Computed values

B3GaN2P2 in No. 25 / WC / calculated minimum direct band gap 1.408 eV
WC-type NbN in P-6m2, +1% biaxial strain in the (0001) plane / DFT (PBEsol) / strain perpendicular to the (0001) plane -0.351 %
HgNO3 in No. 160 / PBEsol+D3(BJ) / density of states N(E) averaged over approximately E_F ± 0.2 eV 0.239 states/eV per atom
CoH3Pb in No. 63, under 2 GPa pressure / rVV10 / distance from cobalt to the furthest atom in its first coordination sphere 1.644 angstrom / volumetric strain -4.901 %
ordered AlSe0.5S0.5, freestanding sheet / DFT (PBE) / electron affinity (EA) 3.98 eV
thortveitite-type Ge2In2O7, under 6 GPa pressure / DFT (PBE) / mean atomic volume 12.9 Å3/atom [observed: Ge2In2O7 (C2/m) at ambient pressure: volume 12.54 Å³/atom (diffraction)]
Fe2MnNi9 in No. 123, under biaxial strain of +2.25% in the (001) plane / MACE-MPA-0 (machine-learned potential) / elastic strain energy 8.834 meV/atom / average in-plane stress (tensile positive) 5.241 GPa
Cd2Se3Zn in No. 119, under biaxial strain of -1% in the (001) plane / PBE+D3 / calculated energy gap 0.59 eV [observed: unstrained Cd2Se3Zn (alloy, P63mc): band gap 1.99 eV (295 K, photoluminescence)]
Hg2STe in P3m1, on the lattice of Cd2STe / DFT (PBE) / lowest ω_opt(Γ) (< 0 if imaginary) 12.32 cm⁻¹
ordered Sn0.5Ge0.5N in No. 46 / GLLB-SC / directionally averaged hole effective mass (harmonic mean) 0.604 m0
Te2W, freestanding sheet, isotropic in-plane strain of -0.75% / DFT (LDA) / VBM depth below vacuum 4.76 eV
Ni4SiGe3 in Pm, +2% biaxial strain in the (001) plane, other dimensions held / DFT (PBE) / mean nearest-neighbour (NN) spacing 2.361 angstrom / shortest Ge nearest-neighbour distance 2.370 angstrom / distance from germanium to the furthest atom in its first coordination sphere 2.912 angstrom
CaCdMo2O8 in No. 82 / SevenNet-l3i5 (machine-learned potential) / mean atomic volume 13.3 Å3/atom
BiSSbTe2 in No. 160 / PET-MAD-S 1.6+D3(BJ) (machine-learned potential) / E_form -0.23 eV per atom
Hg2La in No. 191, under biaxial strain of -1% in the (0001) plane / DFT (r2SCAN) / lowest ω_opt(Γ) (< 0 if imaginary) 44.70 cm⁻¹
FPSn2 in No. 31 / DFT (PBEsol) / directionally averaged hole effective mass (harmonic mean) 0.469 m0